Computed values

At the r2SCAN level, wurtzite gallium phosphide [P6<sub>3</sub>mc] ((11-20) plane strained biaxially by -1.5%) shows a lattice parameter a of 3.805 Å, a lattice parameter c of 6.241 Å, a mass density of 4.224 g/cm3, a mean nearest-neighbor separation of 2.334 Å, a shortest P nearest-neighbour distance of 2.334 Å and a maximum first-shell P–neighbour separation r<sub>max</sub> of 2.347 Å. Experiment gives GaP (P63mc) a = 3.842, c = 6.335 Å (nanostructure, synchrotron X-ray diffraction). Experiment gives unstrained GaP (F-43m) a density of 4.14 g/cm³.
According to r2SCAN, YNiB<sub>2</sub> [Amm2] ([100] axis strained uniaxially by +2.25%) has a lattice parameter a of 3.914 Å, a b lattice parameter of 4.769 Å, a lattice parameter c of 5.928 Å, a mass density of 5.078 g/cm3, a mean nearest-neighbor separation of 1.971 Å and a shortest Y nearest-neighbour distance of 2.745 Å.
According to r2SCAN, Zr<sub>3</sub>TaC<sub>4</sub> [Cmmm] has a lattice parameter a of 6.571 Å, a b lattice parameter of 9.279 Å, a lattice parameter c of 3.279 Å, a mass density of 8.350 g/cm3 and a mean nearest-neighbor separation of 2.295 Å.
At the r2SCAN level, La3GaIn2 [P4/mmm] shows a lattice parameter a of 3.869 Å, a lattice parameter c of 11.85 Å, a mass density of 6.701 g/cm3, a mean nearest-neighbor separation of 3.351 Å and a mean nearest-neighbour (NN) distance of gallium for a coordination number of 8 of 3.290 Å.
At the r2SCAN level, ordered Hg<sub>0.375</sub>Zn<sub>0.625</sub>S<sub>0.625</sub>Se<sub>0.375</sub> [P3m1] shows a lattice parameter a of 3.989 Å, a lattice parameter c of 26.69 Å, a mass density of 5.985 g/cm3 and a mean nearest-neighbor separation of 2.415 Å.
At the r2SCAN level, half-Heusler NbIrGe ([111] axis strained uniaxially by -1.5%) shows a lattice parameter a of 5.975 Å, a mass density of 11.14 g/cm3, a mean nearest-neighbor separation of 2.567 Å, a shortest Ge nearest-neighbour distance of 2.569 Å, a maximum first-shell Ge–neighbour separation r<sub>max</sub> of 2.594 Å and a mean lateral strain ε<sub>lat</sub> of 0.439 %.
At the r2SCAN+D3(BJ) level, PtSSe [P-3m1] shows a lattice parameter a of 3.634 Å, a lattice parameter c of 10.43 Å, a mass density of 8.520 g/cm3 and a mean nearest-neighbor separation of 2.439 Å.
According to r2SCAN, ordered Mg<sub>0.5</sub>Cd<sub>0.5</sub>Se<sub>0.25</sub>Te<sub>0.75</sub> [Fmm2] has a lattice parameter a of 9.055 Å, a b lattice parameter of 9.061 Å, a lattice parameter c of 12.71 Å, a mass density of 4.683 g/cm3 and a mean nearest-neighbor separation of 2.690 Å.
According to r2SCAN, ordered Hg<sub>0.5</sub>Zn<sub>0.5</sub>S<sub>0.5</sub>Te<sub>0.5</sub> [R3m] has a lattice parameter a of 4.235 Å, a lattice parameter c of 42.04 Å, a mass density of 6.495 g/cm3 and a mean nearest-neighbor separation of 2.504 Å.
According to HSE06, MgCd2S2Se [Imm2] (at 1 GPa) has a lattice parameter a of 4.151 Å, a b lattice parameter of 4.162 Å, a lattice parameter c of 17.53 Å, a mass density of 4.300 g/cm3, a mean nearest-neighbor separation of 2.512 Å and a shortest Cd nearest-neighbour distance of 2.535 Å.
According to r2SCAN+D3(BJ), V2Se [P4/nmm] has a lattice parameter a of 3.129 Å, a lattice parameter c of 9.470 Å, a mass density of 6.479 g/cm3, a mean nearest-neighbor separation of 2.533 Å and a mean nearest-neighbour (NN) distance of selenium for a coordination number of 5 of 2.524 Å.
At the r2SCAN level, ordered Ba<sub>0.5</sub>Sr<sub>0.5</sub>CaOTe [P3m1] ((0001) plane strained biaxially by +1.2%) shows a lattice parameter a of 4.492 Å, a lattice parameter c of 13.72 Å, a mass density of 4.101 g/cm3, a mean nearest-neighbor separation of 2.487 Å, a shortest Te nearest-neighbour distance of 3.001 Å and a maximum first-shell Te–neighbour separation r<sub>max</sub> of 3.002 Å.
At the PBEsol level, MgLa<sub>2</sub> [C2/c] shows a lattice parameter a of 10.46 Å, a b lattice parameter of 6.219 Å, a lattice parameter c of 6.578 Å, a mass density of 5.484 g/cm3, a mean nearest-neighbor separation of 3.447 Å and a conventional-cell β of 121.2 deg.
At the r2SCAN level, Cu<sub>2</sub>AlBSe<sub>4</sub> [I-4] shows a lattice parameter a of 5.426 Å, a lattice parameter c of 10.44 Å, a mass density of 5.196 g/cm3 and a mean nearest-neighbor separation of 2.208 Å.
According to HSE06, Y2O2Se [I4/mmm] has a lattice parameter a of 3.813 Å, a lattice parameter c of 12.07 Å, a mass density of 5.462 g/cm3, a mean nearest-neighbor separation of 2.427 Å and a mean nearest-neighbour (NN) distance of yttrium for a coordination number of 4 of 2.209 Å.
At the r2SCAN level, ordered Al<sub>1.5</sub>In<sub>0.5</sub>S<sub>3</sub> [Cm] ((001) plane strained biaxially by +1%) shows a lattice parameter a of 12.70 Å, a b lattice parameter of 6.840 Å, a lattice parameter c of 7.006 Å, a mass density of 2.475 g/cm3, a mean nearest-neighbor separation of 2.260 Å and a shortest Al nearest-neighbour distance of 2.206 Å.